GeSb2Se2Te2 in Cm, bismuth atom occupying a tellurium lattice site (next to 3 Ge and 3 Sb), substituted fraction x = 1/12; GAM (remark: doubtful: it includes the strain energy of another functional's geometry); substitution energy: 0.81 eV
(010) AgGaSTe surface in Cc, 12.7 Å thick layer; LDA; ionization potential: 5.53 eV
Ca-Mg-Sc compound CaMg5Sc4 in P4/mmm, lanthanum atom occupying a scandium lattice site (next to 8 Mg and 6 Sc), substituted fraction x = 1/16; PBEsol; substitution energy: 0.12 eV
Mg-Pd-Zn-Ga compound MgPd4Zn2Ga in P4/mmm, neutral palladium monovacancy, 32-atom supercell, elemental reference states; r2SCAN; formation energy: 1.70 eV
LiZnPO4 in I-4; PBEsol; elastic constant C13: 59.54 GPa; elastic constant C33: 93.70 GPa; elastic constant C44: 40.61 GPa; Poisson's ratio (Hill average): 0.314; longitudinal speed of sound in a polycrystal: 5.591 km/s; transverse speed of sound in a polycrystal: 2.912 km/s
VNbCSn in P-3m1, neutral carbon monovacancy (next to 6 Nb), 32-atom supercell, elemental reference states; PET-OMat-S (machine-learned potential); formation energy: 2.06 eV
MgCd2Te3 (magnesium cadmium telluride) in Cmc2_1, (110) surface, 13.5 Å thick layer; sX-LDA; computed smallest direct gap: 2.152 eV
Nb-Rh compound Nb8Rh in I4/mmm, (110) surface, 6.8 Å thick layer; HSE06 (remark: doubtful: it includes the strain energy of another functional's geometry); surface energy: 2.71 J/m²
TiHf2NbO8 (titanium hafnium niobium oxide) in Cmmm, (010) surface, 10.2 Å thick layer; HSE06; net magnetic moment: 0.03 μB per atom
Y2GeCl2 in R-3m, neutral chlorine monovacancy, 35-atom supercell, elemental reference states; rVV10; formation energy: 4.44 eV
D022 TaAl3, magnesium atom occupying an aluminum lattice site (site 1 of 2), substituted fraction x = 1/27; PBEsol; substitution energy: 0.81 eV
BiAs2S4 in P1, germanium atom occupying a bismuth lattice site (site 1 of 2), substituted fraction x = 1/4; r2SCAN; net spin moment of the cell: 1 μB; largest spin moment on one atom: 0.175 μB
(100) Ga3NAsSb surface in Imm2, 11.2 Å thick layer; r2SCAN; mean distance to the nearest neighbour: 2.240 Å; distance between the film's outermost nuclei: 10.39 Å; shortest distance between two atoms: 1.912 Å
MgZn2O3 (magnesium zinc oxide) in C222_1, (110) surface, 12.9 Å thick layer; HISS; computed smallest direct gap: 3.873 eV [experiment: MgZn2O3 (alloy, P63mc): band gap = 3.99 eV (film, optical transmission)]
Mn3B4 (manganese boride) in Immm, (100) surface, 5.8 Å thick layer; PBEsol; computed band gap: 0.00 eV [experiment: bulk Mn3B4 (Immm): band gap = 0 eV (metallic, no gap)]
KEuSiS4 in P21/m, Al substituting for Si, 1 in 4; r2SCAN (remark: doubtful); net spin moment of the cell: 26.49 μB